[MACE-MPA-0 (machine-learned potential)] AlIn2AsSb2 in F222, +3% uniaxial strain along [001]: volume = 25.5 Å³/atom
[PBEsol] Zr4Ir2Co in R-3m, +1% biaxial strain in the (0001) plane: volume = 18.9 Å³/atom
[PBEsol] tantalum(V) nitride in Cmcm, +3% uniaxial strain along [100]: volume = 12.8 Å³/atom; vs measured: unstrained Ta3N5 (Cmcm): volume = 12.73 Å³/atom (diffraction)
[HSE06] Pd5MnCd4 in P4/mmm, spins alternating (100) planes: volume = 16.8 Å³/atom
[r2SCAN] NbAu5 in Cmmm, +2% biaxial strain in the (001) plane: volume = 17.8 Å³/atom
[MACE-MPA-0 (machine-learned potential)] Na2NiCuAs2 in P-6m2: volume = 20.8 Å³/atom
[EAM (force field)] CoPd in R-3m, at 9 GPa: volume = 12.6 Å³/atom
[r2SCAN] VSc2AsO8 in Amm2, +0.75% biaxial strain in the (001) plane: volume = 13.1 Å³/atom
[PBEsol] AgAlBa2O4 in P4/mmm: volume = 15.4 Å³/atom
[AM05] ReRb3H6 in Fm-3m: volume = 17.6 Å³/atom
[r2SCAN+D3(BJ)] carbon disulfide in Pa-3: volume = 26.3 Å³/atom
[rev-vdW-DF2] Sb2Sc2Se3Te3 in R3m, -0.5% biaxial strain in the (0001) plane: volume = 27.7 Å³/atom
[HSE06] AlNi5Mn in P4/mmm (remark: not the ground state; doubtful: it relaxed to a cell whose proportions differ from the given one's by over 8%): volume = 12.5 Å³/atom
[r2SCAN] MoCu3S4 in P-43m: volume = 20.3 Å³/atom
[PBEsol] Sn7Ge7Si2 in P3m1: volume = 27.4 Å³/atom
[PET-OMat-S (machine-learned potential)] SrY2S3 in P-3m1, started as P-3m1 (form 2): volume = 23.0 Å³/atom
[PBEsol] CrCa2O4 in I4/mmm, spins alternating (110) planes: volume = 11.4 Å³/atom
[PET-OMat-S (machine-learned potential)] Cu2Ge2SSe3 in Cmmm: volume = 18.8 Å³/atom
[r2SCAN+SOC] MgGa2SnN4 in Pmm2: volume = 12.1 Å³/atom
[PET-OMat-S (machine-learned potential)] Rh3TiZr2 in Immm, +3% uniaxial strain along [001]: volume = 17.5 Å³/atom
[PBEsol] Pt2PdBaO6 in Cmmm: volume = 12.8 Å³/atom
[PBEsol] AlCoMn2 in F-43m, -0.75% biaxial strain in the (110) plane (remark: doubtful): volume = 11.1 Å³/atom
[PBEsol] tetragonal scheelite BVO in I4_1/a, -2% uniaxial strain along [001]: volume = 12.5 Å³/atom; vs measured: unstrained BiVO4 (Pbcn): volume = 13.51 Å³/atom (diffraction)
[PBEsol] NiPtCo4Fe4 in Amm2, -4.5% uniaxial strain along [001]: volume = 11.1 Å³/atom